{"formula": "Cd2ScPd3", "sg": "No. 123", "xc": "BEEF-vdW", "remark": "without LO-TO splitting", "highest optical phonon frequency at Γ [cm-1]": 233}
{"formula": "Fe3Co3Ni", "sg": "No. 42", "xc": "EAM (force field)", "remark": "without LO-TO splitting", "highest optical phonon frequency at Γ [cm-1]": 314}
{"formula": "MnAu14Sn", "sg": "No. 123", "xc": "DFT (PBEsol)", "remark": "without LO-TO splitting", "highest optical phonon frequency at Γ [cm-1]": 164}
{"formula": "TiV4Mo", "sg": "No. 216", "xc": "PET-OMat-S (machine-learned potential)", "remark": "without LO-TO splitting", "highest optical phonon frequency at Γ [cm-1]": 371}
{"formula": "ordered Zn0.5Cd0.5S2", "sg": "No. 14", "xc": "SevenNet-l3i5 (machine-learned potential)", "remark": "without LO-TO splitting", "highest optical phonon frequency at Γ [cm-1]": 499}
{"formula": "TiCu2Al", "sg": "P4/mmm", "xc": "DFT (PBEsol)", "remark": "without LO-TO splitting", "highest optical phonon frequency at Γ [cm-1]": 289}
{"formula": "RuCo4NiPt2", "sg": "R-3m", "xc": "PET-OMat-S (machine-learned potential)", "remark": "without LO-TO splitting", "highest optical phonon frequency at Γ [cm-1]": 219}
{"formula": "ordered AlP0.5As0.5", "sg": "No. 156", "xc": "DFT (r2SCAN)", "remark": "without LO-TO splitting", "highest optical phonon frequency at Γ [cm-1]": 446}
{"formula": "C16H15", "sg": "P-1", "case": "at 1 GPa", "xc": "r2SCAN+D3(BJ)", "remark": "without LO-TO splitting", "highest optical phonon frequency at Γ [cm-1]": 3192}
{"formula": "Ta3VN5", "sg": "Cm", "xc": "MACE-MPA-0 (machine-learned potential)", "remark": "without LO-TO splitting", "highest optical phonon frequency at Γ [cm-1]": 610}
{"formula": "MnNi2Al3", "sg": "No. 123", "xc": "DFT (r2SCAN)", "remark": "not the ground state; doubtful; without LO-TO splitting", "highest optical phonon frequency at Γ [cm-1]": 354}
{"formula": "antifluorite magnesium silicide", "case": "+1.6% uniaxial deformation along [111]", "xc": "optB88-vdW", "remark": "without LO-TO splitting", "highest optical phonon frequency at Γ [cm-1]": 276, "experiment": "unstrained Mg2Si (Fm-3m): highest zone-centre phonon = 266.9 cm⁻¹ (300 K, infrared-active TO mode)"}